DFT results

r2SCAN+rVV10 gives AuRb$_{4}$Cl$_{3}$ (Cmmm) a field gradient Vzz (Au) of -1.04 ×10²¹ V/m², a field gradient's asymmetry (Au) of 0.88, a quadrupole coupling size (Au) of 13.8 MHz and a highest NQR line (Au) of 7.71 MHz.

HSE gives the Mg–Si complex (Mg$_{Al}$–Si$_{Al}$) in rhombohedral AlLaO$_{3}$ (R$\bar{3}$c) (remark: a level of Mg_Al–Si_Al may be missing) a binding energy (positive if they attract) (Mg_Al(+1) + Si_Al(+1) → Mg_Al–Si_Al(+2)) of 0.10 eV, a binding energy (positive if they attract) (Mg_Al(0) + Si_Al(+1) → Mg_Al–Si_Al(+1)) of 0.19 eV and a binding energy (positive if they attract) (Mg_Al(-1) + Si_Al(+1) → Mg_Al–Si_Al(0)) of 0.29 eV.

r²SCAN predicts that BiGaIn$_{5}$ (P4/mmm) has an energy above hull of 100 meV/atom.

r²SCAN gives Pb$_{2}$BO$_{3}$Br (P321) (at T = 300 K) a four phonon percent of heat carrying phonons scattering of 19 and a tunnelling percent of conductivity of 11.

r2SCAN with HSE06 band edges predicts that Al on Hf's site in Hf3GeO8 (I-42m) (site 4d at 0 0.5 0.25, in the growth that favours it most) has a formation energy with Fermi level at valence band top (charge 0) of 2.08 eV and a formation energy with Fermi level at valence band top (charge -1) of 2.97 eV.

r²SCAN predicts that RhSr$_{5}$ (Pnma) has a field gradient Vzz (Rh) of -2.11 ×10²¹ V/m² and a field gradient's asymmetry (Rh) of 0.71.

r2SCAN+rVV10 shifted to the HSE06 gap gives NpGaCsBr$_{6}$ (P312) a direct absorption at 589 nm of 14 per μm.

r²SCAN gives zinc-blende BeTe (remark: signs depend on the cell's orientation) an electrons' part of the Pockels coefficient (r41) of -0.70 pm/V.

r2SCAN + spin-orbit coupling gives Ir$_{5}$Co$_{4}$ (I4/mmm) an orbital moments (spins along c, Co) of 0.071 μB.

HSE06 + spin-orbit coupling predicts that holes in MgZn4S5 (P3m1) has a Seebeck coefficient at 300 K (doping 1e+18 per cm³) of 510 μV/K, a Seebeck coefficient at 300 K (doping 1e+19 per cm³) of 317 μV/K, a Seebeck coefficient at 300 K (doping 1e+20 per cm³) of 146 μV/K and a Seebeck coefficient at 300 K (doping 1e+21 per cm³) of 54 μV/K.

r2SCAN + spin-orbit coupling gives mobile holes (h⁺) in CuHf$_{2}$Ge$_{4}$ (Cmcm) (remark: The undoped crystal's own electrons and holes change the coefficient by 10 μV/K or more up to 10²¹ per cm³ at 300 K, up to 10²¹ at 600 K and up to 10²¹ at 900 K, and the second set's often at heavier doping and lower temperature too. Those values hang on the overlap, and on giving electrons and holes the same relaxation time) a Seebeck coefficient at 300 K (doping 1e+18 per cm³) of 6 μV/K, a Seebeck coefficient at 300 K (doping 1e+19 per cm³) of 6 μV/K, a Seebeck coefficient at 300 K (doping 1e+20 per cm³) of 6 μV/K and a Seebeck coefficient at 300 K (doping 1e+21 per cm³) of 2 μV/K.

r2SCAN + spin-orbit coupling gives In$_{5}$S$_{5}$Br (Pmn2$_{1}$) a undoped conductivity over relaxation time (a, 600 K) of 2.1e-05 ×10¹⁸ per Ω m s, a undoped conductivity over relaxation time (b, 600 K) of 6.7e-06 ×10¹⁸ per Ω m s and a undoped conductivity over relaxation time (c, 600 K) of 1.5e-05 ×10¹⁸ per Ω m s.

r2SCAN + spin-orbit coupling predicts that PdFeSbO$_{6}$ (P$\bar{3}$1c) has a magnetic anisotropy constant of -0.48 MJ/m³ and a magnetic anisotropy energy of -0.29 meV per magnetic atom.

revTPSS gives YPtSb (F-43m) a volume of 23.4 Å³ per atom. When it is measured, the volume is 23.05 Å³/atom (diffraction).

r²SCAN gives the 193Ir Mössbauer parameters of PdIrLa$_{2}$Si$_{4}$ (Amm2) a quadrupole splitting (Ir) of 0.56 mm/s, a field gradient Vzz (Ir) of 3.40 ×10²¹ V/m² and a field gradient's asymmetry (Ir) of 0.65.

r²SCAN gives amorphous Sc0.7Mg0.3O0.82N0.35 on GaN (remark: a learned potential made the glass) an insulator density of 3.471 g/cm³ and an insulator's optical permittivity of 4.699.

r²SCAN predicts that Ru2IrGa4 (I4/mmm) has a field gradient Vzz (Ru) of 2.66 ×10²¹ V/m², a field gradient's asymmetry (Ru) of 0.84, a quadrupole coupling size (Ru) of 29.6 MHz, a highest NQR line (Ru) of 8.04 MHz, a field gradient Vzz (Ir) of 16.6 ×10²¹ V/m² and a field gradient's asymmetry (Ir) of 0.00.

r2SCAN + spin-orbit coupling predicts that Sb$_{3}$AsTe$_{6}$ (P2$_{1}$/m) (remark: The undoped crystal's own electrons and holes change the coefficient by 10 μV/K or more up to 10¹⁹ per cm³ at 300 K, up to 10²⁰ at 600 K and up to 10²⁰ at 900 K, and the second set's often at heavier doping and lower temperature too. Those values, of which some even have their sign reversed, hang on the gap, and on giving electrons and holes the same relaxation time. r2SCAN usually makes a gap too narrow. HSE06 gives these bands a gap of 0.28 eV) has a undoped Seebeck coefficient (third, 300 K) of 30 μV/K and a undoped Seebeck coefficient (third, 600 K) of 26 μV/K.

r²SCAN gives Zn$_{6}$AuMg$_{2}$ (C2/m) a field gradient Vzz (Au) of 23.5 ×10²¹ V/m² and a field gradient's asymmetry (Au) of 0.27.

r2SCAN+U with HSE06's shift gives amorphous Si81La19 oxynitride with 16% N (remark: a learned potential made the glass) a computed Tauc gap of 5.077 eV and a refractive index at 633 nm of 1.688.

r2SCAN+rVV10 gives the 197Au Mössbauer spectrum of BaAu2SiTe4 (I-42m) a quadrupole splitting (Au) of 2.20 mm/s, a field gradient Vzz (Au) of 20.8 ×10²¹ V/m² and a field gradient's asymmetry (Au) of 0.00.

r²SCAN predicts that AuK$_{2}$H$_{3}$ (C2/c) has a field gradient Vzz (Au) of 78.3 ×10²¹ V/m² and a field gradient's asymmetry (Au) of 0.56.

r²SCAN predicts that SrHf$_{4}$P$_{6}$O$_{24}$ (R$\bar{3}$) (at T = 300 K) has a lattice thermal conductivity (a) of 1.3 W/(m K), a lattice thermal conductivity (b) of 1.3 W/(m K) and a lattice thermal conductivity (c) of 1.2 W/(m K).

r2SCAN+rVV10 predicts that BiAuNa$_{2}$ (Cmcm) has a field gradient Vzz (Au) of -33.8 ×10²¹ V/m² and a field gradient's asymmetry (Au) of 0.72.